Computed values

We ran DFT-r2SCAN on Ag2PbSe2Te (space group Cmc2_1) and found that its density of states within about 0.4 eV of the Fermi level is 0.366 states/eV per atom.
When Ba2Se2S (space group Cmc21) is calculated with DFT-r2SCAN, the mean electronic relative permittivity is 6.011 and the long-wavelength refractive index (mean over directions) is 2.452.
We ran SevenNet-l3i5 (machine-learned potential) on ScAl3N4 (space group P3m1) (-1% (0001) biaxial strain) and found that its energy relative to the unstrained cell is 2.519 meV/atom and its mean in-plane stress, positive in tension is -3.524 GPa.
We ran OFR2 on V4WRu (space group P4/mmm) and found that its density of states within about 0.2 eV of the Fermi level is 0.621 states/eV per atom.
We ran HSE06+BSE on ScInAl2N4 (space group P2/m) (+1% (001) biaxial strain) and found that its refractive index at 589 nm with excitons is 2.688.
In experiments on NbTe2 (C2/m) at ambient pressure, the band gap is 0 eV (a metal, no gap). When 1T-NbTe2 (space group P-3m1) (pressure: 1 GPa) is calculated with HSE06+D3(BJ), the calculated band gap is 0.0 eV.
We ran DFT-PBEsol on Be5Se2Te3 (space group I-4m2) (pressure: 6 GPa) (remark: without LO-TO splitting) and found that its highest zone-center phonon is 612 cm-1.
We ran optB88-vdW on Ba2SrCa (space group P4mm) and found that its volume is 55 Å³/atom.
Experiment gives LiAlO2 (P41212) a volume of 10.52 Å³/atom (diffraction). We ran OFR2 on LiAlO2 (space group I-42d) and found that its volume is 10 Å³/atom.
We ran DFT (LDA) on HgSnCl6 (space group R-3) and found that its formation energy is -1.0 eV/atom.
Experiment gives SnO2 (P42/mnm) a = 4.73, c = 3.18 Å (cassiterite) and a density of 7 g/cm³ (288 to 298 K). We ran DFT-r2SCAN on cassiterite (SnO2) and found that its lattice constant a is 4.766 Å, its lattice constant c is 3.208 Å, its density is 6.869 g/cm³ and its mean distance to the nearest neighbour is 2.062 Å.
When NiSi (space group P4/nmm) is calculated with PBEsol+DMFT, the largest lasting moment of a d shell in the paramagnet is 0.029 μB, the largest instantaneous moment of a d shell is 0.968 μB and the mass enhancement of the quasiparticles is 1.107.
We ran DFT-PBEsol on W6IrAl (space group Pm-3) (remark: without LO-TO splitting) and found that its highest zone-center phonon is 339 cm-1.
We ran DFT-HSE06 on Sc3ZnAlIn (space group I4/mmm) and found that its calculated band gap is 0.0 eV.
When ZnHgSe2 (space group Cm) is calculated with DFT-r2SCAN (remark: without LO-TO splitting), the highest zone-center phonon is 206 cm-1.
When NaCuC2 (space group P4/mmm) is calculated with B3PW91, the volume is 18 Å³/atom.
When Au3AlGa2O6 (space group C2/m) is calculated with DFT (LDA) (remark: doubtful: the gap is so narrow that the bands may be inverted), the hole mass (harmonic mean over directions) is 0.368 m_e.
When CsIrO2 (space group R-3m) is calculated with DFT-PBEsol, the calculated band gap is 1.3 eV.
We ran B1WC on Rb2KRhF6 (space group Fm-3m) and found that its calculated smallest direct gap is 4.252 eV.
Measurements on HfTiO4 (orthorhombic alpha-PbO2 type, disordered, Pbcn) find a formation enthalpy of -2034 kJ/mol (powder, 298 K, oxide-melt solution calorimetry with tabulated oxide enthalpies). When HfTiO4 (space group P2_1/m) is calculated with DFT (LDA), the formation energy is -3.6 eV/atom.
When BiSO (space group I4/mmm) is calculated with DFT-PBEsol, the elastic constant C33 is 115.6 GPa, the elastic constant C44 is 4.88 GPa and the Poisson's ratio (Hill average) is 0.378.
We ran PBEsol+D3(BJ) on GeSiC2 (space group P-6m2) (-1% uniaxial strain parallel to [11-20]) and found that its calculated band gap is 1.6 eV.
When ZrSn2S5Se (space group P3m1) is calculated with DFT (LDA), the formation energy is -0.9 eV/atom.
When Cs3Tl2InO6 (space group C2/m) is calculated with DFT-PBEsol, the bulk modulus is 83 GPa.